First-principles data

With LDA, we obtain for AlBN2 (Cm, #8) a computed direct band gap of 3.435 eV. When BaF2 (Fm-3m) is measured, the smallest direct gap is 11.0 eV (far-UV reflectance). Calculations on cubic BaF2 (Fm-3m) with GW (G0W0@LDA) yield a computed direct band gap of 10.18 eV. When unstrained AlN (2H, P63mc) is measured, the band gap is 6.2 eV (300 K). Calculations on AlN (+4.5% biaxial strain in the (0001) plane, other dimensions held) with GW (G0W0@PBE) yield a computed direct band gap of 4.722 eV. Experimentally, MgO (Fm-3m) has a volume of 9.33 Å³/atom (diffraction). Calculations on wurtzite MgO (P63mc, #186) with rigid-ion Morse (force field) yield a cell volume per atom of 12.1 A^3/atom. Experimentally, Lu (P63/mmc) has a volume of 29.69 Å³/atom (diffraction). Calculations on hexagonal close-packed Lu with PBEsol yield a cell volume per atom of 27.4 A^3/atom. In experiments on unstrained PbSe (Fm-3m), the zone-centre TO phonon is 5.4 meV (far-infrared reflection). With PBEsol, we obtain for rock salt PbSe (+1.5% biaxial strain in the (001) plane) (remark: without LO-TO splitting) an ω_max(Γ) of 54 cm⁻¹. With r2SCAN, we obtain for SnAg2Au (P-6m2, #187) a cell volume per atom of 19.5 A^3/atom. Calculations on VTaC2 (P-3m1, #164) with LDA+SOC yield a DOS near E_F (about ±0.2 eV) of 0.563 states/eV per atom and an average v_F of 3.332 10⁵ m/s.